DFT results

hybrid DFT (HSE06) run on Mg3ZnSn2O8 (Imm2), neutral O vacancy (next to 3 Mg and 1 Sn), 28-atom cell finished: average nearest-neighbor outward relaxation at the defect site = 0.054 Å, max. displacement of host atoms = 0.269 Å
HISS+SOC run on HfZr3V4C6N2 (Pm) (remark: doubtful: it includes the strain energy of another functional's geometry) finished: E_mix (ref. Hf2V2C3N and Zr2V2C3N, both R-3m) = 2.161 meV per atom
DFT (r2SCAN) run on Ca2Ni3As4 (P4mm), arsenic-site lead (5-fold site), 1 out of 16 finished: unit-cell edge length a = 4.100 Å, unit-cell parameter c = 9.653 Å, avg. dopant–NN distance (5 neighbors) = 2.652 Å, relative variation of the volume per atom = 2.552 %
mBEEF run on TaSn4S7Se3 (P3m1), tin-site indium (site 3 of 4), 1 out of 12 (remark: doubtful: it includes the strain energy of another functional's geometry) finished: energy of substitution = 0.38 eV
DFT-PBEsol run on SrMgPd2Ga (I-4m2) finished: bulk modulus B = 73 GPa
DFT-PBEsol run on TiTa2Sb (P4_2/mmc), titanium-site molybdenum, 1 out of 8 finished: average DOS within approximately ±0.4 eV of the Fermi level = 0.899 states/eV per atom
DFT-PBEsol run on Al7N2As5 (Cm), Cd substituting for Al (site 4 of 4), 1 in 14 (remark: doubtful: it relaxed to a cell whose proportions differ from the given one's by over 8%) finished: total spin magnetic moment of the cell = 0.186 μ_B, maximum local spin moment = 0.027 μ_B
DFT (r2SCAN) run on SrY2O4 (Cmcm), Na substituting for Sr, 1 in 4 finished: total spin magnetic moment of the cell = 1 μ_B, maximum local spin moment = 0.135 μ_B
DFT-PBEsol run on PdCu (R-3m), neutral palladium-site vacancy, 32-atom supercell finished: average DOS within approximately ±0.4 eV of the Fermi level = 0.589 states/eV per atom
DFT (LDA) run on ScTiCu4In2 (P4/mmm) finished: average DOS within approximately ±0.4 eV of the Fermi level = 0.650 states/eV per atom
hybrid DFT (HSE06) run on ZnIn2SeS3 (Cm) finished: computed E_gap = 2.26 eV
DFT-PBEsol run on YScCu2Ga2 (P-3m1), gallium-site lead, 1 out of 12 finished: average DOS within approximately ±0.4 eV of the Fermi level = 0.566 states/eV per atom
DFT-PBEsol run on Au3Sb2 (P21/c) finished: average DOS within approximately ±0.4 eV of the Fermi level = 0.359 states/eV per atom
optB88-vdW run on In2AlAs3 (110) surface (Cmc2_1), 8.2 Å thick (remark: doubtful: it includes the strain energy of another functional's geometry) finished: surface energy per unit area = 0.60 J/m²
MACE-MPA-0 (machine-learned potential) run on AgPd7Al (Imm2) finished: vt (polycrystal) = 2.016 km s⁻¹, Debye characteristic temperature from elastic data = 271.3 K
DFT-PBEsol run on delafossite ScCuO2 (R-3m), Nb substituting for Sc, 1 in 7 finished: energy of substitution = 4.31 eV
r2SCAN+D3(BJ)-ATM run on Sr3SSe2 (P-3m1) finished: electron effective mass = 0.40 mₑ
DFT (r2SCAN) run on ordered In0.75Ga0.25As (11-20) surface (P3m1), 4.2 Å thick finished: mean distance to the closest neighbouring atom = 2.515 Å, film thickness (nucleus to nucleus) = 2.741 Å, minimum atomic pair distance r_min = 2.395 Å
DFT-PBEsol run on ordered Cd0.25Zn0.75Se (P-4m2), zinc-site antimony (site 1 of 2), Sb doping level: 16.7% finished: computed widest DOS gap near the Fermi level EF = 0.518 eV, computed energy gap between occupied and unoccupied states = 0.000 eV; vs expt.: Cd0.25Zn0.75Se (alloy, F-43m): band gap 2.46 eV (film, 15 K, photoluminescence)
DFT-PBEsol run on CsNa2H3 (Immm) (remark: without LO-TO splitting) finished: top zone-centre optical mode = 878 1/cm
DFT (r2SCAN) run on TiNb2Cu (P4mm), neutral hydrogen interstitial, 32-atom supercell finished: average DOS within approximately ±0.4 eV of the Fermi level = 0.944 states/eV per atom
N12 run on stannite-type Cu2HgGeTe4, mercury-site thallium, 1 out of 4 (remark: doubtful: it includes the strain energy of another functional's geometry) finished: energy of substitution = 0.33 eV
DFT (r2SCAN) run on Y8Sb3Te4S (R-3m), antimony-site tin, 1 out of 6 finished: average DOS within approximately ±0.4 eV of the Fermi level = 0.403 states/eV per atom
hybrid DFT (HSE06) run on TaCoNiAl (F-43m) finished: computed E_gap = 0.00 eV